Q: What does PBE give for VRuSi [F-43m] (remark: without LO-TO splitting)?
A: The highest phonon wavenumber at q = 0 (without LO–TO splitting) is 276 cm^-1.

Task: estimate the SevenNet-l3i5 (machine-learned potential) result for RbMg₂BO₃F₂ [R32] (remark: without LO-TO splitting).
Answer: highest phonon wavenumber at q = 0 (without LO–TO splitting) 1239 cm^-1

Task: estimate the SevenNet-l3i5 (machine-learned potential) result for LuYSi₂O₇ [C2/c] (remark: without LO-TO splitting).
Answer: highest phonon wavenumber at q = 0 (without LO–TO splitting) 1060 cm^-1

Task: estimate the PET-MAD-S 1.6 (machine-learned potential) result for CsI [Fm3̄m] (-1.5% biaxial strain parallel to (001)) (remark: without LO-TO splitting).
Answer: highest phonon wavenumber at q = 0 (without LO–TO splitting) 69 cm^-1
In experiments on unstrained CsI (Pm-3m), the highest zone-centre phonon is 63.71 cm⁻¹ (measured phonon dispersion).

Q: What does MACE-MPA-0 (machine-learned potential) give for CsPt₂S₃ [R3̄m] (remark: without LO-TO splitting)?
A: The highest phonon wavenumber at q = 0 (without LO–TO splitting) is 325 cm^-1.

Task: estimate the PBE result for ordered Ge₀.₂Si₀.₈C [I4̄m2] (in the unit cell of SnSi₄C₅) (remark: without LO-TO splitting).
Answer: highest phonon wavenumber at q = 0 (without LO–TO splitting) 836 cm^-1

Q: What does PET-MAD-S 1.6 (machine-learned potential) give for ordered Cs₀.₇₅Rb₀.₂₅F [Cmmm] (remark: without LO-TO splitting)?
A: The highest phonon wavenumber at q = 0 (without LO–TO splitting) is 240 cm^-1.

Q: What does PBE give for wurtzite GaAs (remark: without LO-TO splitting)?
A: The highest phonon wavenumber at q = 0 (without LO–TO splitting) is 255 cm^-1.
In experiments on GaAs (P63mc), the highest zone-centre phonon is 267 cm⁻¹ (nanostructure, Raman scattering at room temperature).

Q: What does optB88-vdW give for InTe [C2/m] (remark: without LO-TO splitting)?
A: The highest phonon wavenumber at q = 0 (without LO–TO splitting) is 175 cm^-1.

Q: What does PET-OMat-S (machine-learned potential) give for ordered In₀.₇₅Ga₀.₂₅P [Cm] (in the unit cell of In₃GaAs₄) (remark: without LO-TO splitting)?
A: The highest phonon wavenumber at q = 0 (without LO–TO splitting) is 286 cm^-1.

Task: estimate the PET-OMat-S (machine-learned potential) result for MgCdW₂O₈ [P2] (remark: without LO-TO splitting).
Answer: highest phonon wavenumber at q = 0 (without LO–TO splitting) 846 cm^-1

Task: estimate the PBEsol result for Zr₂GeSiS₂ [P4̄m2] (+1.6% biaxial strain parallel to (001)) (remark: without LO-TO splitting).
Answer: highest phonon wavenumber at q = 0 (without LO–TO splitting) 316 cm^-1

Task: estimate the PBEsol result for InAlPSb [P3m1] (remark: without LO-TO splitting).
Answer: highest phonon wavenumber at q = 0 (without LO–TO splitting) 404 cm^-1

Q: What does rigid-ion Morse (force field) give for TiSiO₄ [P2] (remark: without LO-TO splitting)?
A: The highest phonon wavenumber at q = 0 (without LO–TO splitting) is 1041 cm^-1.

Q: What does PBEsol give for CuCd [Pm3̄m] (+1.5% biaxial strain parallel to (001)) (remark: without LO-TO splitting)?
A: The highest phonon wavenumber at q = 0 (without LO–TO splitting) is 170 cm^-1.

Q: What does PET-MAD-S 1.6 (machine-learned potential) give for NaMoC₃ [Pm3̄m] (remark: without LO-TO splitting)?
A: The highest phonon wavenumber at q = 0 (without LO–TO splitting) is 488 cm^-1.

Task: estimate the PBE+D3(BJ) result for AlOF [Pmmn] (remark: without LO-TO splitting).
Answer: highest phonon wavenumber at q = 0 (without LO–TO splitting) 826 cm^-1

Task: estimate the PBE result for Ba₂ZrPbO₆ [P4/mmm] (remark: without LO-TO splitting).
Answer: highest phonon wavenumber at q = 0 (without LO–TO splitting) 696 cm^-1

Q: What does PBE give for a free-standing 2D crystal of Bi₂Se₃ (remark: without LO-TO splitting)?
A: The highest phonon wavenumber at q = 0 (without LO–TO splitting) is 175 cm^-1.

Q: What does PET-OMAD-S (machine-learned potential) give for Pb₄C₃Ge [Amm2] (remark: without LO-TO splitting)?
A: The highest phonon wavenumber at q = 0 (without LO–TO splitting) is 476 cm^-1.

Task: estimate the PET-MAD-S 1.6 (machine-learned potential) result for wurtzite Si₀.₅Ge₀.₅ (ε_[11̄00] = -2%, uniaxial) (remark: without LO-TO splitting).
Answer: highest phonon wavenumber at q = 0 (without LO–TO splitting) 417 cm^-1
Experiment gives Si0.5Ge0.5 (diamond-type random alloy, Fd-3m) a highest zone-centre phonon of 490 cm⁻¹ (film, 300 K, Raman scattering).

Task: estimate the PET-OMat-S (machine-learned potential) result for Sr₂AgCrO₄ [P4/mmm] (remark: not the ground state; without LO-TO splitting).
Answer: highest phonon wavenumber at q = 0 (without LO–TO splitting) 580 cm^-1

Q: What does PBE give for ordered In₀.₅Ga₀.₅N [P4̄m2] (remark: without LO-TO splitting)?
A: The highest phonon wavenumber at q = 0 (without LO–TO splitting) is 589 cm^-1.

Q: What does SevenNet-0 (machine-learned potential) give for SnSi₂Ge₃ [Imm2] (remark: without LO-TO splitting)?
A: The highest phonon wavenumber at q = 0 (without LO–TO splitting) is 336 cm^-1.

Q: What does MACE-MPA-0 (machine-learned potential) give for YAuAl [F4̄3m] (remark: without LO-TO splitting)?
A: The highest phonon wavenumber at q = 0 (without LO–TO splitting) is 195 cm^-1.

Q: What does PBEsol give for ordered Ga₀.₅Al₀.₅N [P3m1] (remark: without LO-TO splitting)?
A: The highest phonon wavenumber at q = 0 (without LO–TO splitting) is 699 cm^-1.

Task: estimate the PBEsol result for LaAl₂GaO₆ [R3] (remark: without LO-TO splitting).
Answer: highest phonon wavenumber at q = 0 (without LO–TO splitting) 723 cm^-1

Task: estimate the PBE+D3(BJ) result for GaBNP [P-6m2] (on the lattice of AlBNP) (remark: without LO-TO splitting).
Answer: highest phonon wavenumber at q = 0 (without LO–TO splitting) 1022 cm^-1

Task: estimate the PBEsol result for InAlO₃ [R32] (remark: without LO-TO splitting).
Answer: highest phonon wavenumber at q = 0 (without LO–TO splitting) 668 cm^-1

Q: What does PBE give for InGaAlAs₃ [P3m1] (ε_[112̄0] = -0.75%, uniaxial) (remark: without LO-TO splitting)?
A: The highest phonon wavenumber at q = 0 (without LO–TO splitting) is 348 cm^-1.

Q: What does PBE give for K₄GeCS₆ [P6̄2m] (remark: without LO-TO splitting)?
A: The highest phonon wavenumber at q = 0 (without LO–TO splitting) is 859 cm^-1.

Task: estimate the PET-OMat-S (machine-learned potential) result for GeSi₂ [P3m1] (remark: without LO-TO splitting).
Answer: highest phonon wavenumber at q = 0 (without LO–TO splitting) 477 cm^-1